Crystal	Symmetry	Theory	Remark	Result	observed
orthorhombic ThSe (thorium selenide)	Cmcm	r²SCAN	-	heat of formation -1.56 eV atom⁻¹	-
As2Se3	R-3m	r²SCAN	-	CBM effective mass 0.16 m_e	As2Se3 (phase not stated): electron mass = 0.36 m_e
BiSI	P3m1	r²SCAN+rVV10	without LO-TO splitting	top zone-centre optical mode 240 cm^-1	BiSI (Pnma): highest zone-centre phonon = 284 cm⁻¹ (film, Raman)
hexagonal Tc3Pt4B5 (technetium platinum boride)	P-6m2	r²SCAN	-	cell volume per atom 11.4 Å3/atom	-